{"compound": "V3Mn2Fe", "space_group": "P4/mmm", "system": "(110) surface, 8.0 Å thick film", "method": "DFT-PBEsol", "density of states N(E) averaged over approximately E_F ± 0.2 eV [states/eV per atom]": 0.998, "maximum atom-resolved spin moment [μB]": 0.000}
{"compound": "GaAl5P5As", "space_group": "Pm", "method": "evGW0@r2SCAN", "computed widest DOS gap near the Fermi level E_F [eV]": 2.280, "computed energy gap between occupied and unoccupied states [eV]": 2.280}
{"compound": "LiGaS2", "space_group": "Cm", "experimental value": "LiGaS2 (orthorhombic Pna21): band gap 4.15 eV (single crystal, optical absorption)", "method": "DFT-PBEsol", "computed band-gap energy [eV]": 1.2}
{"compound": "PdF4", "space_group": "Cmce", "system": "2D slab, 2L", "method": "r2SCAN+D3(BJ)", "density of states N(E) averaged over approximately E_F ± 0.2 eV [states/eV per atom]": 0.447}
{"compound": "FePd2SeS", "space_group": "Ima2", "method": "HSE12s", "computed band-gap energy [eV]": 0.0}
{"compound": "PdAu3In2", "space_group": "C2/m", "system": "Ag substituting for Au (next to 8 Au, 3 In and 1 Pd), 1 in 18", "method": "DFT-HSE06", "density of states N(E) averaged over approximately E_F ± 0.4 eV [states/eV per atom]": 0.255}
{"compound": "AgCu2PSe4", "space_group": "I-42m", "system": "Co substituting for Cu, 1 in 8", "method": "PBEsol+DMFT", "largest persistent d-electron local moment in the paramagnet [μB]": 1.902, "largest unscreened (instantaneous) d-shell local moment [μB]": 1.992}
{"compound": "Ag4Al3", "space_group": "Cm", "system": "(010) surface, 7.4 Å thick film", "method": "DFT-r2SCAN", "average nearest-neighbor distance [Å]": 2.708, "slab thickness between the outermost nuclei [Å]": 5.922, "shortest interatomic distance [Å]": 2.655}
{"compound": "Ba3Rh2BiO9", "space_group": "P-3m1", "system": "neutral Bi self-interstitial, supercell of 30 atoms", "method": "DFT-r2SCAN", "total spin magnetic moment of the cell [μB]": 2.992, "maximum atom-resolved spin moment [μB]": 0.812}
{"compound": "Ca2AuZn3", "space_group": "Cm", "method": "vdW-DF3-opt1", "density of states N(E) averaged over approximately E_F ± 0.4 eV [states/eV per atom]": 0.557}
{"compound": "half-Heusler ZrRuSb", "system": "(110) surface, 15.5 Å thick film", "method": "TM", "density of states N(E) averaged over approximately E_F ± 0.2 eV [states/eV per atom]": 1.107}
{"compound": "YTa2Ni9", "space_group": "R-3m", "method": "DFT-r2SCAN", "density of states N(E) averaged over approximately E_F ± 0.4 eV [states/eV per atom]": 0.986}
{"compound": "Ga2Al3As3Sb2", "space_group": "Imm2", "system": "(100) surface, 8.3 Å thick film", "method": "DFT (LDA)", "IP [eV]": 4.9}
{"compound": "RbSnCl3", "space_group": "P21/m", "method": "r2SCAN+D3(BJ)-ATM", "enthalpy of formation [eV atom⁻¹]": -1.7}
{"compound": "Ca3Sc2HfAs6", "space_group": "C2/m", "system": "neutral Sc vacancy, vs. pure elements, 36 atoms/cell", "method": "DFT-PBEsol", "formation energy E_f [eV]": 4.7}
{"compound": "Hf3ZrS3Se5", "space_group": "P1", "system": "I-for-Se substitution (site 1 of 5), 1-in-10 replacement", "method": "DFT-r2SCAN", "remark": "doubtful: it includes the strain energy of another functional's geometry", "substitution energy [eV]": 0.7}
{"compound": "M'-GdTaO4", "method": "PBEsol+U", "maximum atom-resolved spin moment [μB]": 6.848}
{"compound": "Chevrel phase PuMo6Se8", "method": "DFT-PBEsol", "density of states N(E) averaged over approximately E_F ± 0.4 eV [states/eV per atom]": 0.723, "near-E_F spin polarization [%]": 54.70, "maximum atom-resolved spin moment [μB]": 4.857}
{"compound": "SrMg2AuGa", "space_group": "I4mm", "system": "(100) surface, 4.4 Å thick film", "method": "TM", "density of states N(E) averaged over approximately E_F ± 0.2 eV [states/eV per atom]": 0.669}
{"compound": "Cs4RuO4", "space_group": "I4/m", "method": "PBEsol+SOC", "remark": "not the ground state", "maximum atom-resolved spin moment [μB]": 1.262, "maximum magnitude of the site-projected orbital moment [μB]": 0.006}
{"compound": "MnFe2Rh9", "space_group": "P4/mmm", "system": "neutral Rh vacancy (site 1 of 4), supercell of 48 atoms", "method": "GAM", "remark": "not the ground state; doubtful", "total spin magnetic moment of the cell [μB]": 50.27}
{"compound": "B4PAsSb2", "space_group": "R3m", "system": "(11-20) surface, 7.0 Å film", "method": "vdW-DF2", "remark": "doubtful: it includes the strain energy of another functional's geometry", "surface energy γ [J m⁻²]": 0.9}
{"compound": "Nb6Mo5Al", "space_group": "C2/m", "system": "Sc substituting for Nb (next to 2 Al, 6 Mo and 6 Nb), 1 in 12", "method": "vdW-DF-cx", "density of states N(E) averaged over approximately E_F ± 0.4 eV [states/eV per atom]": 0.718}
{"compound": "Al5NP3As", "space_group": "Imm2", "system": "(010) surface, 7.5 Å thick film", "method": "HSE12", "IP [eV]": 5.8}